Computed values

The (0001) surface of hcp Cu in P63/mmc (8.4 Å film) was studied in vdW-DF-cx, where its density of states N(E) averaged over approximately EF ± 0.2 eV equals 0.365 states/eV per atom. When CsSnI3 (Pnma) is measured, the volume is 43.59 Å³/atom (300 K, diffraction). α-CsSnI3 in Pm-3m was studied in DFT (PBEsol), where its volume equals 46.7 Å^3/atom. Within HSE06@PBE, CdMg2O3 in P-3m1, No. 164 is found to have a computed band gap of 3.40 eV. PtTiSi2(100) surface in Pmn21, No. 31 (4.0 Å film) was studied in DFT (r2SCAN), where its computed band gap equals 0.00 eV. Within DFT (r2SCAN), a sheet of CrI3 is found to have a CBM depth below vacuum of 4.64 eV. Within DFT (PBE), a neutral Sn monovacancy (V(Sn)) (site 2 of 2) in Sn2HfGeO8 in Pm, No. 6 (24-atom cell) (remark: doubtful: the moment doesn't fit the electron count, so bands are partly filled on this k-mesh) is found to have a net spin magnetisation per cell of 1.314 μB and a largest local magnetic moment (spin contribution) of 0.438 μB. Within PBEsol+D3(BJ), Pb substituting for In (site 2 of 2) in BiIn2SbTe6 in Cm (1 in 6) (remark: doubtful: it includes the strain energy of another functional's geometry) is found to have a substitution energy of 0.28 eV. Within DFT (r2SCAN), the (110) surface of CuP2 in P21/c (10.6 Å film) is found to have a surface energy γ of 0.82 J/m². Ba2N(10-11) surface in R-3m, No. 166 (16.8 Å film) was studied in PW91, where its electron work function equals 2.07 eV. A neutral Pt monovacancy (V(Pt)) in PtSeTe in P3m1, No. 156 (27-atom cell) was studied in DFT (PBE), where its density of states N(E) averaged over approximately EF ± 0.4 eV equals 0.387 states/eV per atom. Within WC, the (11-20) surface of Li2Mg4CoAu in R-3m (4.5 Å film) is found to have an electron work function of 3.15 eV. Within DFT (PBEsol), MoW(010) surface in Cmmm, No. 65 (13.4 Å film) is found to have a surface energy γ of 3.35 J/m². Within PBE+D3(BJ), orthorhombic Sr2Ge(110) surface in Pnma, No. 62 (6.6 Å film) (remark: doubtful: it includes the strain energy of another functional's geometry) is found to have a surface energy γ of 0.93 J/m². Ba2ZrTiO6 in Fm-3m was studied in DFT (r2SCAN), where its heat of formation equals -3.51 eV atom⁻¹. Within hybrid DFT (HSE06), B1 BaTe(110) surface (10.0 Å film) is found to have a computed band gap of 2.33 eV. Within DFT (PBE), a thin (11-20)-oriented layer of PbSrCl4 (about 8 Å thick ({110} on the underlying cubic axes), with Ge for the outermost Pb) is found to have a mean nearest-neighbour (NN) spacing of 2.860 Å, a thickness between the outermost atoms of 4.859 Å and a first-neighbor distance from a substitutional site to the film's host atoms of 2.593 Å. Within DFT (PBEsol), a neutral N interstitial defect (N(i)) in TiZrSi2 in Pmn21, No. 31 (32-atom cell) is found to have a max. displacement of host atoms of 0.152 Å. As measured, CoFe (Pm-3m) has an ordered moment of 2.9 μB (for Fe). B2 CoFe in Pm-3m was studied in DFT (r2SCAN), where its largest local magnetic moment (spin contribution) equals 3.044 μB. Se on the S site (Se(S)) in lautite (CuAsS) (1 in 8) was studied in DFT (LDA), where its density of states N(E) averaged over approximately EF ± 0.4 eV equals 0.107 states/eV per atom. Within PET-MAD-S 1.6 (machine-learned potential), monoclinic AlGaO3(100) surface in C2/m, No. 12 (5.8 Å film) is found to have a surface energy γ of 0.77 J/m². Within r2SCAN+rVV10, a 2D form of HfNCl in Pmmn, No. 59 (2 layers) is found to have an ionization potential of 6.42 eV. A neutral Zr interstitial in ZrSnTe in P4/nmm (24-atom cell, from the pure elements) was studied in PET-MAD-S 1.6 (machine-learned potential), where its E_f equals 3.50 eV. Within r2SCAN+rVV10, Cu3Ni2(001) surface in C2/m, No. 12 (8.0 Å film) (remark: doubtful: it includes the strain energy of another functional's geometry) is found to have a surface energy γ of 2.84 J/m². Within DFT (PBEsol), the (010) surface of InGa3As4 in Cm (6.1 Å film) is found to have a CBM depth below vacuum of 4.47 eV.